Calculated properties

## CuAu-ordered GaAs0.5P0.5
PET-OMat-S (machine-learned potential) results
shear modulus (Hill average): 42.44 GPa
Young's modulus (Hill average): 104.7 GPa
elastic constant C11: 129.5 GPa
elastic constant C12: 21.05 GPa
elastic constant C13: 45.54 GPa
elastic constant C33: 106.6 GPa

## CaCdF4 (Cmmm)
DFT-PBEsol results
shear modulus (Hill average): 20.59 GPa
Young's modulus (Hill average): 56.72 GPa

## ordered Zr0.75Hf0.25O2 (R-3m)
SevenNet-0 (machine-learned potential) results
shear modulus (Hill average): 96.10 GPa
Young's modulus (Hill average): 252.9 GPa
elastic constant C11: 350.0 GPa
elastic constant C12: 151.5 GPa
elastic constant C13: 185.3 GPa
elastic constant C33: 314.9 GPa

## B2 NiSi (Pm-3m)
PET-OMat-S (machine-learned potential) results
shear modulus (Hill average): 10.51 GPa
Young's modulus (Hill average): 30.90 GPa
elastic constant C11: 172.0 GPa
elastic constant C12: 171.3 GPa
elastic constant C44: 33.46 GPa
Poisson's ratio (Hill average): 0.470
experiment: NiSi (Pnma): Young's modulus 132 GPa (average for polycrystalline thin film)

## Zr3NiSi4 (Pm)
PET-OMat-S (machine-learned potential) results
shear modulus (Hill average): 47.53 GPa
Young's modulus (Hill average): 125.6 GPa
Poisson's ratio (Hill average): 0.321
longitudinal speed of sound in a polycrystal: 5.700 km/s
transverse speed of sound in a polycrystal: 2.925 km/s
elastic Debye temperature: 382.2 K

## wurtzite CdO
DFT-PBE results
remark: doubtful
shear modulus (Hill average): 18.52 GPa
Young's modulus (Hill average): 52.11 GPa
elastic constant C11: 125.2 GPa
elastic constant C12: 89.03 GPa
elastic constant C13: 77.82 GPa
elastic constant C33: 106.1 GPa

## NbZrSi2O8 (I-4m2)
MACE-MPA-0 (machine-learned potential) results
shear modulus (Hill average): 86.40 GPa
Young's modulus (Hill average): 226.1 GPa
elastic constant C11: 335.7 GPa
elastic constant C12: 73.53 GPa
elastic constant C13: 139.1 GPa
elastic constant C33: 436.2 GPa

## CoNi7Si4 (P-3m1)
PET-OMat-S (machine-learned potential) results
shear modulus (Hill average): 63.08 GPa
Young's modulus (Hill average): 171.8 GPa
elastic constant C11: 333.6 GPa
elastic constant C12: 222.6 GPa
elastic constant C13: 116.5 GPa
elastic constant C33: 311.7 GPa

## CdZnTe2 (P-4m2)
DFT-PBEsol results
shear modulus (Hill average): 18.52 GPa
Young's modulus (Hill average): 49.01 GPa
elastic constant C11: 74.93 GPa
elastic constant C12: 24.41 GPa
elastic constant C13: 38.63 GPa

## ordered Hf0.25Zr0.75Si0.75Ge0.25 (Pm)
MACE-MPA-0 (machine-learned potential) results
shear modulus (Hill average): 97.84 GPa
Young's modulus (Hill average): 239.5 GPa
Poisson's ratio (Hill average): 0.224
longitudinal speed of sound in a polycrystal: 6.215 km/s
transverse speed of sound in a polycrystal: 3.707 km/s
elastic Debye temperature: 468.3 K

## W2MoSi6 (C222)
DFT-PBEsol results
remark: doubtful
shear modulus (Hill average): 158.4 GPa
Young's modulus (Hill average): 386.5 GPa
Poisson's ratio (Hill average): 0.220
longitudinal speed of sound in a polycrystal: 7.103 km/s
transverse speed of sound in a polycrystal: 4.254 km/s
elastic Debye temperature: 591.0 K

## InSn2N (P63/mmc)
PET-OMAD-S (machine-learned potential) results
shear modulus (Hill average): 17.03 GPa
Young's modulus (Hill average): 46.53 GPa
elastic constant C11: 98.30 GPa
elastic constant C12: 53.11 GPa
elastic constant C13: 36.29 GPa
elastic constant C33: 79.84 GPa

## Zn2SnGeO6 (R3)
rigid-ion Morse (force field) results
shear modulus (Hill average): 71.88 GPa
Young's modulus (Hill average): 188.3 GPa
elastic constant C11: 332.6 GPa
elastic constant C12: 131.2 GPa
elastic constant C13: 80.48 GPa
elastic constant C33: 259.0 GPa

## Mg6HgTe7 (R3m)
PET-OMAD-S (machine-learned potential) results
shear modulus (Hill average): 9.18 GPa
Young's modulus (Hill average): 25.59 GPa
elastic constant C11: 56.62 GPa
elastic constant C12: 34.40 GPa
elastic constant C13: 30.99 GPa
elastic constant C33: 55.50 GPa

## Ba3HfZr2O9 (Cmmm)
MACE-MPA-0 (machine-learned potential) results
shear modulus (Hill average): 89.03 GPa
Young's modulus (Hill average): 223.6 GPa
Poisson's ratio (Hill average): 0.256
longitudinal speed of sound in a polycrystal: 6.382 km/s
transverse speed of sound in a polycrystal: 3.656 km/s
elastic Debye temperature: 487.7 K

## Zn3Bi2 (Pn-3m)
PET-OMAD-S (machine-learned potential) results
shear modulus (Hill average): 5.60 GPa
Young's modulus (Hill average): 16.10 GPa
elastic constant C11: 50.10 GPa
elastic constant C12: 39.38 GPa
elastic constant C44: 5.76 GPa

## YInAl2N4 (C2/m)
PET-OMAD-S (machine-learned potential) results
shear modulus (Hill average): 116.5 GPa
Young's modulus (Hill average): 291.4 GPa
Poisson's ratio (Hill average): 0.250
longitudinal speed of sound in a polycrystal: 7.619 km/s
transverse speed of sound in a polycrystal: 4.397 km/s
elastic Debye temperature: 657.5 K

## ordered In0.25Ga0.75N (Pm-3m)
SevenNet-0 (machine-learned potential) results
shear modulus (Hill average): 113.3 GPa
Young's modulus (Hill average): 296.0 GPa
elastic constant C11: 351.7 GPa
elastic constant C12: 206.1 GPa
elastic constant C44: 152.3 GPa
Poisson's ratio (Hill average): 0.306

## SnS (Pnma)
DFT-PBEsol results
shear modulus (Hill average): 24.61 GPa
Young's modulus (Hill average): 60.86 GPa
Poisson's ratio (Hill average): 0.236
longitudinal speed of sound in a polycrystal: 3.656 km/s
transverse speed of sound in a polycrystal: 2.149 km/s
experiment: shear modulus 23.1 GPa (at room temperature, from the speeds of sound, on a sintered polycrystal), Young's modulus 39.6 GPa (ultrasonic pulse echo), Poisson's ratio 0.37 (ultrasonic pulse echo), longitudinal speed of sound 3715 m/s (ultrasonic pulse echo), transverse speed of sound 1701 m/s (ultrasonic pulse echo)

## LiAlW2O8 (P2)
PET-OMAD-S (machine-learned potential) results
shear modulus (Hill average): 63.86 GPa
Young's modulus (Hill average): 166.6 GPa
Poisson's ratio (Hill average): 0.304
longitudinal speed of sound in a polycrystal: 5.637 km/s
transverse speed of sound in a polycrystal: 2.990 km/s
elastic Debye temperature: 457.8 K

## cadmoselite (CdSe)
DFT-PBEsol results
shear modulus (Hill average): 14.85 GPa
Young's modulus (Hill average): 40.68 GPa
elastic constant C11: 72.93 GPa
elastic constant C12: 44.54 GPa
elastic constant C13: 37.88 GPa
experiment: shear modulus 15.3 GPa, Young's modulus 50 GPa, C11 74.9 GPa (single crystal, 298 K), C12 45.16 GPa (hexagonal, single crystal, 298 K), C13 38.9 GPa

## ScGa3O6 (R3)
MACE-MPA-0 (machine-learned potential) results
shear modulus (Hill average): 74.68 GPa
Young's modulus (Hill average): 197.0 GPa
elastic constant C11: 317.3 GPa
elastic constant C12: 155.6 GPa
elastic constant C13: 108.8 GPa
elastic constant C33: 265.7 GPa

## GdGa3O6 (R3)
SevenNet-l3i5 (machine-learned potential) results
shear modulus (Hill average): 58.55 GPa
Young's modulus (Hill average): 155.8 GPa
elastic constant C11: 275.3 GPa
elastic constant C12: 147.0 GPa
elastic constant C13: 87.08 GPa
elastic constant C33: 212.9 GPa

## Te (P3121)
RPBE results
shear modulus (Hill average): 11.38 GPa
Young's modulus (Hill average): 28.57 GPa
elastic constant C11: 26.05 GPa
elastic constant C12: 8.79 GPa
elastic constant C13: 18.16 GPa
experiment: shear modulus 16 GPa (trigonal), Young's modulus 41.2 GPa (A8), C11 32.7 GPa (single crystal, 295 K, sound velocity), C12 8.6 GPa (trigonal, single crystal, constant electric field), C13 25 GPa (trigonal, single crystal)

## YLuSi2O7 (C2/c)
MACE-MPA-0 (machine-learned potential) results
shear modulus (Hill average): 63.69 GPa
Young's modulus (Hill average): 166.5 GPa
highest zone-centre vibration of the computed cell: 1053 cm⁻¹
energy relative to the C2 order: 3.552 meV/atom
Poisson's ratio (Hill average): 0.307
longitudinal speed of sound in a polycrystal: 6.770 km/s

## SrCd2F6 (P-3m1)
SevenNet-l3i5 (machine-learned potential) results
shear modulus (Hill average): 26.49 GPa
Young's modulus (Hill average): 72.00 GPa
elastic constant C11: 114.4 GPa
elastic constant C12: 65.86 GPa
elastic constant C13: 71.11 GPa
elastic constant C33: 122.1 GPa

## Li2SnMoO6 (R3)
PET-OMAD-S (machine-learned potential) results
shear modulus (Hill average): 82.12 GPa
Young's modulus (Hill average): 201.7 GPa
elastic constant C11: 216.9 GPa
elastic constant C12: 53.54 GPa
elastic constant C13: 84.40 GPa
elastic constant C33: 243.6 GPa

## rutile MnF2 (P42/mnm)
PET-OMat-S (machine-learned potential) results
shear modulus (Hill average): 28.88 GPa
Young's modulus (Hill average): 77.49 GPa
Poisson's ratio (Hill average): 0.341
longitudinal speed of sound in a polycrystal: 5.673 km/s
transverse speed of sound in a polycrystal: 2.784 km/s
elastic Debye temperature: 388.0 K
experiment: shear modulus 30.84 GPa (rutile, 298 K, Hill average from single-crystal elastic constants, resonance), Poisson's ratio 0.343 (rutile, 298 K, Hill average from single-crystal elastic constants, resonance), longitudinal speed of sound 5.779 km/s (rutile, 300 K, Hill average of single-crystal constants, pulse ultrasonic), transverse speed of sound 2.802 km/s (rutile, 298 K, isotropic Hill average from single-crystal elastic constants, ultrasonic pulse), Debye temperature 397.5 K (rutile, 298 K, from elastic constants, from Hill average sound velocities at room temperature, ultrasonic pulse)

## ordered Ga0.75Al0.25Sb0.25As0.75 (Pm)
GFN1-xTB (tight binding) results
shear modulus (Hill average): 26.51 GPa
Young's modulus (Hill average): 69.05 GPa
Poisson's ratio (Hill average): 0.302
Vickers hardness (empirical estimate): 4.003 GPa
longitudinal speed of sound in a polycrystal: 4.356 km/s
transverse speed of sound in a polycrystal: 2.318 km/s

## TlAlPAs (P3m1)
DFT (r2SCAN) results
shear modulus (Hill average): 33.19 GPa
Young's modulus (Hill average): 84.97 GPa
elastic constant C11: 111.7 GPa
elastic constant C12: 44.78 GPa
elastic constant C13: 32.60 GPa
elastic constant C33: 136.4 GPa

## AuIn2Sb2 (P-1)
PET-OMAD-S (machine-learned potential) results
shear modulus (Hill average): 10.88 GPa
Young's modulus (Hill average): 30.68 GPa
Poisson's ratio (Hill average): 0.410
longitudinal speed of sound in a polycrystal: 2.808 km/s
transverse speed of sound in a polycrystal: 1.097 km/s
elastic Debye temperature: 127.2 K

## CuAu-ordered InGaP2 (P-4m2)
DFT-PBEsol results
shear modulus (Hill average): 40.45 GPa
Young's modulus (Hill average): 102.8 GPa
elastic constant C11: 135.7 GPa
elastic constant C12: 30.15 GPa
elastic constant C13: 56.43 GPa